Calculated properties

At the r²SCAN level, ordered CdS0.5Se0.25Te0.25 (space group I-4) shows a formation enthalpy of -0.73 eV per atom.
Experimentally, CsCdCl3 (P63/mmc) has an optical gap of 4.75 eV (optical absorption). According to evGW0@r2SCAN, cubic perovskite caesium cadmium chloride has a calculated minimum direct band gap of 5.080 eV.